DFT results

We ran DFT-PBEsol on beta-Nb₂C (-3% uniaxial strain along [11-20], other dimensions held) and found that its N(E) within ~0.2 eV of EF is 0.437 states/eV per atom, its E(ε) − E(0) is 17.79 meV per atom and its uniaxial stress (tension positive) is -13.70 GPa.

When Ni₃B₂ (Immm, no. 71) (+2% uniaxial strain along [001]) is calculated with DFT-PBEsol, the N(E) within ~0.2 eV of EF is 0.382 states/eV per atom, the E(ε) − E(0) is 1.937 meV per atom and the uniaxial stress (tension positive) is 3.901 GPa.

We ran LDA (VWN) on Na₂HfTaO₆ (P4/mmm, no. 123) and found that its N(E) within ~0.2 eV of EF is 0.552 states/eV per atom.

When Heusler Co₂FeSi (+3.6% shear strain between [001] and [110]) is calculated with optPBE-vdW (remark: doubtful: the average over energy may be far from the value at the Fermi level itself, and can even change the other way), the N(E) within ~0.2 eV of EF is 1.206 states/eV per atom.

When Eu₂Zn₇Al (P-4m2, no. 115) (+1% uniaxial strain along [110]) is calculated with DFT-PBEsol (remark: doubtful), the N(E) within ~0.2 eV of EF is 1.183 states/eV per atom.

When NbCo3Si2 (P4/mmm) (on the lattice of NbCo3Al2) is calculated with WC, the N(E) within ~0.2 eV of EF is 0.610 states/eV per atom, the spin polarization ratio near the Fermi energy is 14.81 % and the maximum spin magnetic moment on a single atom is 0.452 μB.

When In₂Se (P-3m1, no. 164) is calculated with DFT (r2SCAN), the N(E) within ~0.2 eV of EF is 0.290 states/eV per atom.

When CoPt (P4/mmm, no. 123) (on the lattice of RuPt) is calculated with DFT (LDA), the N(E) within ~0.2 eV of EF is 1.194 states/eV per atom, the average electron speed at the Fermi level is 3.702 10⁵ m/s, the spin polarization ratio near the Fermi energy is -65.21 % and the maximum spin magnetic moment on a single atom is 1.864 μB. In experiments on CoPt (P4/mmm), the ordered moment is 1.7 μB (for Co, on a powder).

When TiNi2Sb (Fm-3m) (on the lattice of ZrNi2Sb) is calculated with LDA (VWN), the N(E) within ~0.2 eV of EF is 0.609 states/eV per atom, the average electron speed at the Fermi level is 3.700 10⁵ m/s and the maximum spin magnetic moment on a single atom is 0.000 μB.

We ran rev-vdW-DF2 on Pd₂Ni₃In₃ (P-62m, no. 189) and found that its N(E) within ~0.2 eV of EF is 0.481 states/eV per atom.

When Ga2Al2NSb3 (P3m1) (on the lattice of Ga2Al2NAs3) is calculated with r2SCAN+rVV10, the N(E) within ~0.2 eV of EF is 0.118 states/eV per atom.

We ran PBEsol+SOC on Co₂Al₃ (I4/mmm, no. 139) (at 4.5 GPa) and found that its N(E) within ~0.2 eV of EF is 0.474 states/eV per atom, its maximum spin magnetic moment on a single atom is 0.525 μB and its magnitude of the largest atomic orbital magnetic moment is 0.023 μB.

We ran PBEsol+SOC on rutile VO₂ (-0.75% uniaxial strain along [110]) and found that its N(E) within ~0.2 eV of EF is 0.510 states/eV per atom, its maximum spin magnetic moment on a single atom is 1.037 μB and its magnitude of the largest atomic orbital magnetic moment is 0.024 μB.

We ran DFT-PBEsol on MnIrCoSn (F-43m, no. 216) (-1% uniaxial strain along [110]) and found that its N(E) within ~0.2 eV of EF is 0.271 states/eV per atom, its average electron speed at the Fermi level is 6.029 10⁵ m/s, its spin polarization ratio near the Fermi energy is 88.14 %, its maximum spin magnetic moment on a single atom is 3.403 μB, its E(ε) − E(0) is 0.844 meV per atom and its uniaxial stress (tension positive) is -1.870 GPa.

We ran DFT (r2SCAN) on C49 ZrSi₂ and found that its N(E) within ~0.2 eV of EF is 0.234 states/eV per atom.

We ran r2SCAN-L on RuPd₂NiSi₄ (Pm, no. 6) (-1% uniaxial strain along [010]) and found that its N(E) within ~0.2 eV of EF is 0.227 states/eV per atom.

We ran mBEEF on Sn3S2Te4 (P3m1) (+1.5% uniaxial strain along [11-20]) and found that its N(E) within ~0.2 eV of EF is 0.287 states/eV per atom.

When Tl2TaCl2Br4 (C2/m) is calculated with DFT (r2SCAN) (remark: doubtful: a missing or small moment may come from starting with too little spin, or none), the N(E) within ~0.2 eV of EF is 0.838 states/eV per atom.

When ScPt6Cd (P4/mmm) is calculated with WC, the N(E) within ~0.2 eV of EF is 0.843 states/eV per atom.

We ran vdW-DF2 on ZrAgGe (P4/nmm, no. 129) and found that its N(E) within ~0.2 eV of EF is 0.401 states/eV per atom.

We ran DFT-PBEsol on TiPd₄Ge₃ (I4/mmm, no. 139) and found that its N(E) within ~0.2 eV of EF is 0.390 states/eV per atom, its arithmetic mean of the Voigt and Reuss shear moduli is 20.23 GPa, its Hill-averaged Young's modulus is 58.14 GPa, its elastic constant C11 is 214.5 GPa, its elastic constant C12 is 124.3 GPa and its elastic constant C13 is 137.8 GPa.

We ran DFT-PBEsol on Ca₂MgPd₄Ga₃ (P-4m2, no. 115) and found that its N(E) within ~0.2 eV of EF is 0.418 states/eV per atom.

We ran SCAN+rVV10 on NbCo₄Al₃ (I4/mmm, no. 139) (+2% biaxial strain in the (001) plane) and found that its N(E) within ~0.2 eV of EF is 0.347 states/eV per atom, its spin polarization ratio near the Fermi energy is 33.08 % and its maximum spin magnetic moment on a single atom is 0.799 μB.

We ran DFT (r2SCAN) on Sc3CoAl (P63/mmc) and found that its N(E) within ~0.2 eV of EF is 0.826 states/eV per atom.